First-principles data

Task: estimate the GW (G0W0 from PBE) result for NbNaO3 in R3m (biaxially strained by +1.5% in the (0001) plane).
Answer: calculated Eg (direct) 4.988 eV
Experiment gives unstrained NbNaO3 (Pbcm) a smallest direct gap of 4.45 eV (295 K, spectroscopic ellipsometry).

Q: What does r2SCAN+D3(BJ) give for ScBiSb2Te6 in R3m?
A: The calculated Eg (direct) is 0.763 eV.

Q: What does HSE06@PBE give for GeSiO4 in Cmmm (+2% uniaxial strain along [001])?
A: The calculated Eg (direct) is 4.681 eV.

Task: estimate the DFT (PBEsol) result for ZnMgBr4 in Cmmm.
Answer: calculated Eg (direct) 2.066 eV

Task: estimate the SCAN result for Al3P2As in P3m1.
Answer: calculated Eg (direct) 2.889 eV

Task: estimate the HSE06@PBE result for AlGaInP3 in P3m1.
Answer: calculated Eg (direct) 1.750 eV

Task: estimate the HSE06 hybrid DFT result for MgGeN2 in P3m1.
Answer: calculated Eg (direct) 1.205 eV
Experiment gives MgGeN2 (Pna21) a band gap of 4.28 eV (film, optical transmittance).

Q: What does PBE0@PBE give for Li2InAlS4 in I-4?
A: The calculated Eg (direct) is 4.732 eV.

Q: What does HSE06@PBE give for RbO3Cl in P2_1/m (constrained to the KO3Cl lattice)?
A: The calculated Eg (direct) is 7.160 eV.

Task: estimate the PBE+D3 result for AlInAsSb in Pmm2 (remark: doubtful: the gap is so narrow that the bands may be crossed or inverted).
Answer: calculated Eg (direct) 0.116 eV

Q: What does r2SCAN0 give for HfCe3O8 in P4/mmm?
A: The calculated Eg (direct) is 4.472 eV.

Q: What does DFT (PBE) give for ScTaO4 in P-4m2 (at 1.5 GPa)?
A: The calculated Eg (direct) is 3.038 eV.

Task: estimate the B3LYP result for zinc-blende InSb.
Answer: calculated Eg (direct) 0.273 eV
Measurements on InSb (F-43m) find a band gap of 0.17 eV (sphalerite, 300 K, direct).

Task: estimate the rSCAN result for TiWO5 in Pmn21 (+1.5% shear strain between [010] and [100]).
Answer: calculated Eg (direct) 1.832 eV

Task: estimate the DFT (PBEsol) result for rhombohedral GeTe (biaxially strained by +1.6% in the (0001) plane).
Answer: calculated Eg (direct) 0.515 eV

Q: What does HSE06 hybrid DFT give for open-framework Si (Si24) in Cmcm?
A: The calculated Eg (direct) is 1.161 eV.
Measurements on it find a smallest direct gap of 1.39 eV (powder, optical absorption edge).

Q: What does DFT (PBEsol) give for ScAlN2 in P-6m2?
A: The calculated Eg (direct) is 1.774 eV.

Q: What does DFT (PBEsol) give for In2AlScO6 in R3?
A: The calculated Eg (direct) is 2.553 eV.

Task: estimate the DFT-LDA result for GaSc4N5 in C2/m (constrained to the Sc4InN5 lattice).
Answer: calculated Eg (direct) 1.215 eV

Q: What does GW (G0W0 from PBE) give for AlNbO4 in P21/c (at 9 GPa)?
A: The calculated Eg (direct) is 3.458 eV.

Q: What does PBE0@PBE give for Cd4SSe2Te in Pmm2?
A: The calculated Eg (direct) is 2.033 eV.

Q: What does HSE06@PBE give for PbSiO3 in Pm-3m (biaxially strained by -1.6% in the (111) plane)?
A: The calculated Eg (direct) is 4.227 eV.

Task: estimate the r2SCAN meta-GGA result for Na2LiSbI6 in P4/m.
Answer: calculated Eg (direct) 0.321 eV

Q: What does DFT (PBEsol) give for HgTe in P3221 (+2% biaxial strain in the (0001) plane)?
A: The calculated Eg (direct) is 0.439 eV.
Experiment gives unstrained HgTe (F-43m) a band gap of 0 eV (a semimetal, at an unstated temperature).

Task: estimate the GFN1-xTB (tight binding) result for GeSi2N4 in Pm (biaxially strained by -1.2% in the (100) plane).
Answer: calculated Eg (direct) 4.135 eV

Task: estimate the HSE06@PBE result for Ga3PAs2 in P3m1 (+2.25% [1-100]/[0001] shear strain).
Answer: calculated Eg (direct) 1.562 eV

Task: estimate the DFT (PBEsol) result for Ag3SbO3 in R3c.
Answer: calculated Eg (direct) 1.943 eV

Q: What does HSE06 hybrid DFT give for LaSc2S4Br in P4/mmm (+1.5% shear strain between [001] and [100])?
A: The calculated Eg (direct) is 1.522 eV.

Task: estimate the GW (G0W0 from PBE) result for Ga3AlN4 in Amm2.
Answer: calculated Eg (direct) 3.369 eV
In the lab, Ga3AlN4 (alloy, P63mc) shows a band gap of 3.95 eV (film, 106 nm, 300 K, spectroscopic ellipsometry).

Q: What does HSE03 give for TiZrPbSrO6 in Pmm2?
A: The calculated Eg (direct) is 4.181 eV.

Task: estimate the DFT (PBEsol) result for marcasite-type FeSe2.
Answer: calculated Eg (direct) 0.890 eV

Q: What does GW (G0W0 from PBEsol) give for zinc-blende BP (biaxially strained by +2.25% in the (001) plane)?
A: The calculated Eg (direct) is 3.929 eV.
Experiment gives BP (F-43m) a smallest direct gap of 4.25 eV (film, photo- and electroreflectance).